Task: estimate the DFT-r2SCAN result for Ca2CuGaRh in Imm2, orthorhombic (under an applied pressure of 1 GPa).
Answer: unit cell dimension a 4.160 Å, b 8.947 Å, length of lattice vector c 5.431 Å, crystallographic density Dx 5.198 g/cm^3, average nearest-neighbor distance 2.704 Å and shortest Ca nearest-neighbour distance 3.030 Å

Q: What does r2SCAN+rVV10 give for AgS4ScZr in Imma, orthorhombic?
A: The me* is 0.34 m0.

Task: estimate the DFT-PBEsol result for Cu2LaPt3 in P6/mmm, hexagonal.
Answer: calculated band gap 0.00 eV

Q: What does rVV10 give for InSbSe3 in Cmc2_1, orthorhombic?
A: The lowest zone-centre optic mode frequency (negative when imaginary) is 27.13 1/cm.

Task: estimate the PET-OMat-S (machine-learned potential) result for Ga2O4Zn in Imma, orthorhombic.
Answer: Hill shear modulus 78.48 GPa, Hill Young's modulus EH 204.1 GPa, Voigt-Reuss-Hill Poisson ratio ν_VRH 0.300, longitudinal wave velocity of the polycrystalline aggregate 6.808 km s⁻¹, shear sound speed (polycrystalline) 3.636 km s⁻¹ and Debye characteristic temperature from elastic data 548.0 K
In the lab, Ga2O4Zn (Fd-3m) shows a Young's modulus of 227 GPa (polycrystal).

Task: estimate the PET-OMAD-S (machine-learned potential) result for AlHfRhRu in F-43m, cubic.
Answer: longitudinal wave velocity of the polycrystalline aggregate 5.477 km s⁻¹, shear sound speed (polycrystalline) 3.051 km s⁻¹ and Debye characteristic temperature from elastic data 411.0 K

Task: estimate the DFT-HSE06 result for SrSWO6 in P3.
Answer: formation enthalpy -2.06 eV per atom

Task: estimate the DFT-HSE06 result for Ge4S2SeTe in C2/m, monoclinic.
Answer: calculated lowest direct band-gap energy E_dir 0.406 eV

Q: What does MACE-MPA-0 (machine-learned potential) give for CaHf2MgO6 in Imm2, orthorhombic?
A: The lowest zone-centre optic mode frequency (negative when imaginary) is 66.52 1/cm.

Task: estimate the vdW-DF2 result for AlCuSTe in I2_12_12_1, orthorhombic.
Answer: atomic volume 25.1 Å^3/atom

Q: What does DFT (LDA) give for GeRu5 in P2/m, monoclinic?
A: The density of states within about 0.2 eV of the Fermi energy is 1.087 states/eV per atom.

Q: What does rVV10 give for Se4TiZr in P2/m, monoclinic?
A: The unit cell dimension a is 6.100 Å, the b is 3.707 Å, the length of lattice vector c is 6.425 Å, the crystallographic density Dx is 5.199 g/cm^3, the average nearest-neighbor distance is 2.627 Å and the conventional-cell β is 90.08 °.

Q: What does MS1 give for BiHf2N in P6_3/mmc, hexagonal?
A: The density of states within about 0.2 eV of the Fermi energy is 0.464 states/eV per atom.

Task: estimate the PET-OMat-S (machine-learned potential) result for Ca2GeO4 in Fddd, orthorhombic (remark: without LO-TO splitting).
Answer: highest-frequency Γ mode without LO–TO splitting 713 1/cm

Q: What does PET-OMAD-S (machine-learned potential) give for AlAs3Ga4Sb2 in Cm, monoclinic?
A: The longitudinal wave velocity of the polycrystalline aggregate is 4.450 km s⁻¹, the shear sound speed (polycrystalline) is 2.558 km s⁻¹ and the Debye characteristic temperature from elastic data is 289.5 K.

Q: What does HSE06+D3(BJ) give for In4TeSeS2 in R3m?
A: The K0 is 34 GPa.

Task: estimate the PET-MAD-S 1.6 (machine-learned potential) result for F6SrZr in Fm-3m, cubic.
Answer: formation enthalpy -4.13 eV per atom

Task: estimate the r2SCAN+D3(BJ) result for HfS4Si in I4_1/amd, tetragonal.
Answer: directional harmonic mean hole mass ⟨1/mh*⟩⁻¹ 0.956 m0

Q: What does DFT (LDA) give for InGaP2 in P3m1 (at 1.5 GPa)?
A: The atomic volume is 21.9 Å^3/atom.

Task: estimate the DFT-PBEsol result for Hf2La2O7 in C2/m, monoclinic.
Answer: me* 0.52 m0

Task: estimate the DFT-PBEsol result for AuCs2F6K in Fm-3m, cubic (at the lattice parameters of Cs2KCuF6) (remark: doubtful: a missing or small moment may come from starting with too little spin, or none).
Answer: density of states within about 0.2 eV of the Fermi energy 0.982 states/eV per atom

Q: What does DFT-PBEsol give for TiNbGeC in P-3m1?
A: The K0 is 185 GPa.

Task: estimate the DFT-PBEsol result for Ag2CuIn in Pmmm.
Answer: formation enthalpy 0.01 eV per atom

Task: estimate the DFT-PBEsol result for CoPdAg2In in P3m1 (remark: without LO-TO splitting).
Answer: highest-frequency Γ mode without LO–TO splitting 216 1/cm